Simulation summary

HISS run on TaNi4Ga (C2/m), (010) surface, 11.7 Å film finished: density of states within about 0.2 eV of the Fermi level = 0.376 states/eV per atom
DFT-r2SCAN run on Tl2Au4S3 (Pmmn) finished: lattice constant a = 7.579 Å, lattice constant b = 12.17 Å, lattice constant c = 4.806 Å; vs experimental value: a = 7.507, b = 11.918, c = 4.688 Å (diffraction, on the paper's own axes)
DFT-PBEsol run on Zr2PdNi3In2 (P-4m2), zirconium-site titanium (Ti_Zr), substitution level 1/8 finished: substitution energy = 0.4 eV
DFT-HSE06 run on Pt2NiGe4 (R-3m), (11-20) face, t_film = 9.8 Å finished: calculated band gap = 0.0 eV
DFT-HSE06 run on ordered Ge0.75Si0.25C (Cm) (remark: doubtful: it includes the strain energy of another functional's geometry) finished: formation energy = 0.7 eV/atom
DFT-HSE06 run on Y2HfZrN4 (P2/m), neutral hafnium-on-zirconium antisite defect (Hf_Zr), 64-atom simulation cell (remark: doubtful) finished: density of states within about 0.4 eV of the Fermi level = 0.233 states/eV per atom
DFT-HSE06 run on Ca2Sc2AlSe6 (C2/m) finished: density of states within about 0.4 eV of the Fermi level = 0.256 states/eV per atom, highest zone-centre vibration of the computed cell = 297.7 cm⁻¹, energy of mixing from Ca2Sc3Se6 and Ca2Al3Se6 in the C2/m structure = 4.311 meV/atom
TASK run on ordered Cd0.8Hg0.2S (Imm2), (100) face, t_film = 8.3 Å finished: electron affinity = 3.6 eV
PET-OMAD-S (machine-learned potential) run on AlB2-type BaGa2, (11-20) face, t_film = 13.1 Å finished: surface energy = 0.7 J/m2
PET-OMat-S (machine-learned potential) run on Sr2Pt3Ga4Sn (P-4m2), strontium-site calcium (Ca_Sr), substitution level 1/8 finished: substitution energy = 0.1 eV
vdW-DF-cx run on Mg3Nb2O8 (C2/m), oxygen-site chlorine (Cl_O) (next to 1 Nb), substitution level 1/16 finished: calculated widest gap near the Fermi level = 3.607 eV, calculated gap between filled and empty levels = 0.059 eV
rev-vdW-DF2 run on Li3LuBr6 (C2), neutral oxygen interstitial defect (O_i), 50-atom simulation cell finished: calculated widest gap near the Fermi level = 2.802 eV, calculated gap between filled and empty levels = 2.802 eV